A slab model of the (001) surface of Ge4Ir2Ni (about 11 Å thick (on the ordered crystal's own axes), with Pt for the outermost Ir) was studied in DFT (PBEsol), where its workfunction equals 4.83 eV.
Neutral V_O (3-fold site) in Hg2O4W in C2/c (28-atom cell, from the pure elements) was studied in DFT (PBEsol), where its defect formation energy equals 2.94 eV.
A neutral O vacancy (1-fold site) in FeSO4 in Pnma (48-atom cell) was studied in r2SCAN meta-GGA, where its total spin moment ms of the cell equals 32 Bohr magnetons and its maximum atom-resolved spin moment equals 3.532 Bohr magnetons.
Within DFT (PBEsol), ordered Ta0.5Nb0.5C in I4_1/amd is found to have a N(E) within ~0.2 eV of EF of 0.339 states/eV per atom, a shear modulus (VRH average) of 230.7 GPa, a VRH Young's modulus of 562.4 GPa, an elastic tensor component C11 of 769.1 GPa, an elastic tensor component C12 of 109.1 GPa and an elastic tensor component C13 of 121.2 GPa.
Within SevenNet-l3i5 (machine-learned potential), Ti substituting for In (4-fold site) in CaMnIn4S8 in R3m (1 in 8) (remark: not the ground state) is found to have a substitution energy E_sub of -1.19 eV.
Cu_Mn in Heusler Co2GaMn (1 in 8) was studied in AM05, where its N(E) within ~0.4 eV of EF equals 0.797 states/eV per atom, its spin polarization near EF equals 32.84 %, its total spin moment ms of the cell equals 30.9 Bohr magnetons and its maximum atom-resolved spin moment equals 2.748 Bohr magnetons.
Cd12Gd3La in P-6m2 was studied in DFT (PBEsol), where its ρ equals 8.700 g/cc, its ⟨dNN⟩ equals 3.074 angstrom, its unit cell dimension a equals 6.632 angstrom, its unit cell dimension c equals 9.818 angstrom, its average distance between Gd and its 12 nearest neighbours equals 3.235 angstrom and its average distance between La and its 12 nearest neighbours equals 3.267 angstrom.
a (110)-oriented AlCo2NiPt2 surface in P4mm (3.8 Å film) was studied in HSE03, where its workfunction equals 4.80 eV.
GaPdRhZn in P4mm was studied in SevenNet-l3i5 (machine-learned potential), where its minimum optical phonon frequency ω_min at the Γ point (imaginary modes negative) equals 80.16 cm⁻¹.
FeNiZn2 in P4/mmm was studied in PET-OMat-S (machine-learned potential) (remark: without LO-TO splitting), where its highest Γ-point phonon frequency equals 255 cm⁻¹.
Within DFT (PBEsol), AlAu2BaGa in Cmme is found to have a unit cell dimension a of 6.528 angstrom, a b-axis length of 6.535 angstrom and a unit cell dimension c of 10.37 angstrom.
Within DFT (PBEsol), perovskite CuSeO3 in Pnma is found to have a maximum atom-resolved spin moment of 0.583 Bohr magnetons. In the lab, CuSeO3 (monoclinic, P21/c) shows an ordered moment of 0.46 μB (for Cu, 1.5 K, neutron diffraction).
Within r2SCAN meta-GGA, C10N2O3Zr15 in Cm (close pair) is found to have a unit cell dimension a of 5.735 angstrom, a b-axis length of 9.933 angstrom, a unit cell dimension c of 13.61 angstrom and a shortest N–N distance of 3.311 angstrom.
Within PET-OMAD-S (machine-learned potential), Nb_Hf in HfSb in P2_13 (1 in 16) is found to have a substitution energy E_sub of 0.68 eV.
Within DFT-LDA, neutral In_i in Ca2CoIn8 in P4/mmm (33-atom cell, from the pure elements) (remark: doubtful: it includes the strain energy of another functional's geometry) is found to have a defect formation energy of 1.19 eV.
Within sX-LDA, a (11-20)-oriented ordered Ga0.75Al0.25P0.75Sb0.25 surface in R3m (4.0 Å film) (remark: doubtful: it includes the strain energy of another functional's geometry) is found to have a γ_surf of 0.65 J/m².
Within HSE06 hybrid DFT, Mg2Pd3AuZn10 in Cm is found to have a calculated band gap of 0.00 eV.
Mn substituting for Co in Sc3Co2Ga in P4/mmm (1 in 8) was studied in PBEsol+DMFT, where its largest paramagnetic-state d-shell local moment at long times equals 0.740 Bohr magnetons and its maximum equal-time d-shell moment equals 1.942 Bohr magnetons.
Within DFT-LDA, a (010)-oriented S2SeY2 surface in Immm (10.7 Å film) is found to have a valence band maximum below the vacuum level of 5.93 eV.
Al2C2NbZr3 in P3m1 was studied in DFT (PBEsol), where its volume per atom equals 16.2 A^3/atom.
Within PET-OMAD-S (machine-learned potential), RhRuZr2 in Amm2 is found to have a Debye temperature from elastic wave velocities of 315.9 K.
Within PET-MAD-S 1.6 (machine-learned potential), Rh_In in perovskite InLaO3 (1 in 8) is found to have a substitution energy E_sub of 2.12 eV.
Cu substituting for Mn (7-fold site) in LaMn3Ge2 in P63/mmc (16.7% Cu) was studied in r2SCAN meta-GGA (remark: doubtful: the cells may be in different spin or electronic states, so their differences needn't come from the stated change), where its unit cell dimension a equals 4.222 angstrom, its unit cell dimension c equals 14.36 angstrom, its avg. dopant–NN distance (7 neighbors) equals 2.561 angstrom and its change in cell volume per atom equals -3.122 %.
Neutral V_Hf (next to 4 S and 2 Se) in ordered Hf0.75Ti0.25S0.5Se1.5 in C2/m (36-atom cell, from the pure elements) was studied in rVV10, where its defect formation energy equals 6.85 eV.
Within TPSS, AuCCoLa2 in P4/mmm is found to have a N(E) within ~0.4 eV of EF of 0.639 states/eV per atom.
Pt substituting for Pd in Pd3Te8 in R-3 (1 in 9) was studied in r2SCAN meta-GGA, where its substitution energy E_sub equals -0.08 eV.
Neutral V_Se (site 1 of 3) in HfSe6Sn2 in P-3m1 (36-atom cell) was studied in DFT-LDA (remark: doubtful), where its total spin moment ms of the cell equals 0.494 Bohr magnetons and its maximum atom-resolved spin moment equals 0.066 Bohr magnetons.
Ba2Cu2S5Th in C2/m was studied in HSE06 hybrid DFT, where its calculated band gap equals 1.87 eV. When it is measured, the band gap is 1.86 eV (single crystal, single-crystal optical measurement).
Within r2SCAN meta-GGA, AlGa4N4P in Imm2 is found to have a unit cell dimension a of 3.312 angstrom, a b-axis length of 3.321 angstrom and a unit cell dimension c of 23.22 angstrom.
Within r2SCAN meta-GGA, a (001)-oriented CZnZr2 surface in Cmcm (4.5 Å film) is found to have a calculated band gap of 0.00 eV.
Within HSE06 hybrid DFT, In3RhSc3Sn2 in P-62m (remark: doubtful: it includes the strain energy of another functional's geometry) is found to have a formation energy of -0.64 eV/atom.
Within r2SCAN meta-GGA, a neutral Fe-on-Pt antisite (next to 8 Fe and 4 Pt) in Fe5Pt3 in Cmmm (32-atom cell) is found to have a N(E) within ~0.4 eV of EF of 0.705 states/eV per atom, a spin polarization near EF of -63.47 %, a total spin moment ms of the cell of 67.97 Bohr magnetons and a maximum atom-resolved spin moment of 3.193 Bohr magnetons.